Calculated properties

AlBN$_{2}$ [Aem2] was studied in rSCAN (remark: doubtful: it includes the strain energy of another functional's geometry), where its enthalpy of formation equals -1.17 eV per atom.
Within hybrid DFT (HSE06), Pt3AgCu4 [Pmm2] is found to have a density of states within about 0.2 eV of the Fermi energy of 0.328 states/eV per atom.
Ba$_{2}$ScBiN$_{6}$ [P4/mmm] (+2.4% [110] uniaxial strain) was studied in hybrid DFT (HSE06), where its computed energy gap equals 0.00 eV.
D019 WCo$_{3}$ ((0001) plane strained biaxially by +2.4%) was studied in hybrid DFT (HSE06), where its computed energy gap equals 0.00 eV.
In$_{2}$GaBP$_{4}$ [P1] was studied in MN12-SX, where its computed energy gap equals 1.13 eV.
Within SevenNet-0 (machine-learned potential), Ti4AlSn [P-6m2] is found to have a compression modulus of 112 GPa.
Ga$_{5}$Al$_{3}$P$_{8}$ [Amm2] (-2% [001] uniaxial strain) was studied in hybrid DFT (HSE06), where its maximum first-shell bond length around gallium equals 2.364 Å and its mean transverse normal strain equals 0.625 %.
Within HISS+SOC, V$_{5}$Tl [Cmmm] is found to have a computed energy gap of 0.00 eV.
Within DFT-PBEsol, NaCuHgSiS$_{4}$ [I$\bar{4}$] is found to have an enthalpy of formation of -0.59 eV per atom.
NiTi [P-3] (+0.5% uniaxial strain along [0001]) was studied in DFT-PBEsol, where its average volume per atom equals 13.1 Å^3/atom. When unstrained NiTi (P-3) is measured, the volume is 13.66 Å³/atom (diffraction).
Within DFT-PBEsol, BaMoF6 [R-3] is found to have a total magnetic moment per atom of 0.25 μB per atom.
Within DFT-PBEsol, In$_{5}$P$_{4}$As [R$\bar{3}$m] is found to have an enthalpy of formation of -0.04 eV per atom.